- K3B6O10Br in R3m: optB86b-vdW volume 13.1 Å3/atom; vs measured: volume = 13.08 Å³/atom (293 K, diffraction)
- cubic NaClO₃ in P2₁3: optB86b-vdW volume 14.1 Å3/atom; vs measured: volume = 14.05 Å³/atom (diffraction)
- monoclinic InNbO₄ in P2/c: revPBE+D3 volume 12.2 Å3/atom; vs measured: volume = 11.96 Å³/atom (diffraction)
- cubic Ca₃Al₂Si₃O₁₂ in Ia-3d: revTPSS volume 10.5 Å3/atom; vs measured: volume = 10.38 Å³/atom (156 K, diffraction)
- orthorhombic TiB in Pnma: r2SCAN0 volume 10.4 Å3/atom; vs measured: volume = 10.67 Å³/atom (diffraction)
- monoclinic NaSb in P2₁/c: r2SCAN meta-GGA volume 29.7 Å3/atom; vs measured: volume = 29.80 Å³/atom (diffraction)
- orthorhombic ZrI₃ in Pmmn: vdW-DF3-opt2 volume 36.7 Å3/atom; vs measured: ZrI3 (P63/mcm): volume = 37.78 Å³/atom (diffraction)
- α-WB in I4₁/amd: RPBE volume 10.6 Å3/atom; vs measured: volume = 10.27 Å³/atom (diffraction)
- B2 ScCu: SCAN volume 16.8 Å3/atom; vs measured: volume = 17.26 Å³/atom (diffraction)
- cubic La₂O₃: r2SCAN+D4 volume 18.3 Å3/atom; vs measured: volume = 18.62 Å³/atom (diffraction)
- YCo3B2 in P6/mmm: vdW-DF3-opt2 volume 10.7 Å3/atom; vs measured: volume = 11.01 Å³/atom (diffraction)
- CsTbCdSe3 in Cmcm: DFT (PBE) volume 33.0 Å3/atom; vs measured: volume = 31.23 Å³/atom (153 K, diffraction)
- Y-123 (Ba₂YCu₃O₇): r2SCAN+rVV10 volume 13.1 Å3/atom; vs measured: volume = 13.24 Å³/atom (diffraction)
- orthorhombic SrB₄O₇ in Pmn2₁: HSE06+D3 volume 8.2 Å3/atom; vs measured: volume = 8.42 Å³/atom (diffraction)
- orthorhombic CsErZnTe₃ in Cmcm: DFT (PBEsol) volume 34.5 Å3/atom; vs measured: volume = 35.01 Å³/atom (153 K, diffraction)
- matlockite-type SrClF: LAK volume 20.0 Å3/atom; vs measured: volume = 19.74 Å³/atom (diffraction)
- Ni3TeO6 in R3: r2SCAN0 volume 10.2 Å3/atom; vs measured: volume = 10.37 Å³/atom (292 K, diffraction)
- monoclinic BaGa₄Se₇ in Pc: vdW-DF2 volume 29.9 Å3/atom; vs measured: volume = 26.01 Å³/atom (93 K, diffraction)
- brucite Mg(OH)₂ in P-3m1: rVV10 volume 8.2 Å3/atom; vs measured: volume = 8.15 Å³/atom (diffraction)
- monoclinic TaNi₃: vdW-DF2 volume 13.2 Å3/atom; vs measured: TaNi3 (Pmmn): volume = 12.34 Å³/atom (diffraction)
- InAlP2 in I-42d: DFT (PBE) volume 23.4 Å3/atom
- orthorhombic Ag₈SiS₆ in Pna2₁: SCAN (remark: it relaxed far from the starting structure) volume 19.7 Å3/atom; vs measured: volume = 19.59 Å³/atom (diffraction)
- layered LiCoO₂: DFT (PBE) volume 8.2 Å3/atom; vs measured: volume = 8.04 Å³/atom (298 K, diffraction)
- tetragonal Ti₂Ag in I4/mmm: revTPSS volume 16.8 Å3/atom